| crystal | space group | case | method | remark | average volume per atom [Å³/atom] | experiment |
|---|---|---|---|---|---|---|
| tetragonal Ga2Y6CN | P4/mmm, No. 123 | 1 + 1 superlattice | DFT (r2SCAN) | - | 22.1 | - |
| B2 CdNd | - | - | DFT (PBEsol) | - | 27.6 | - |
| orthorhombic Sc3AsS2 | Immm, No. 71 | - | PET-OMat-S (machine-learned potential) | - | 18.8 | - |
| Ag3Pt | Pm-3m | - | DFT (PBEsol) | - | 16.1 | - |
| orthorhombic AuPt8NiRu2 | Pmm2, No. 25 | 1 + 1 superlattice | DFT (r2SCAN) | doubtful | 15.1 | - |
| cubic PbSnTi6 | Pm-3, No. 200 | 1 + 1 superlattice | HSE03 | - | 18.0 | - |
| Co3Pt | I4/mmm | - | EAM (force field) | - | 11.9 | - |
| tetragonal SnZnHf4 | P4/nmm, No. 129 | 2 + 2 superlattice | HSEsol | - | 20.5 | - |
| NiPdAl | P4/nbm | 2 + 2 superlattice | MACE-MPA-0 (machine-learned potential) | - | 13.9 | - |
| zircon-type HfSiO4 | - | - | hybrid DFT (HSE06) | - | 10.7 | volume 10.73 Å³/atom (diffraction) |
| orthorhombic CuPdPtCo2Si | Pmm2, No. 25 | 3 + 3 superlattice | MACE-MPA-0 (machine-learned potential) | - | 14.6 | - |
| rhombohedral Cu2SiGeAs2S2 | R3m, No. 160 | 2 + 2 superlattice | DFT (PBEsol) | - | 19.3 | - |
| orthorhombic NbTi | Pmmn, No. 59 | - | DFT (r2SCAN) | - | 17.6 | - |
| tetragonal Ni3CoSe2S2 | P-42m, No. 111 | 2 + 2 superlattice | r2SCAN+rVV10 | - | 17.1 | - |
| trigonal ordered Cd0.5Hg0.5Te | P3m1, No. 156 | 1 + 1 superlattice | DFT (r2SCAN) | - | 35.5 | - |
| monoclinic PtNiPd2Si2 | P21/m, No. 11 | 4 + 4 superlattice | r2SCAN+rVV10 | - | 13.7 | - |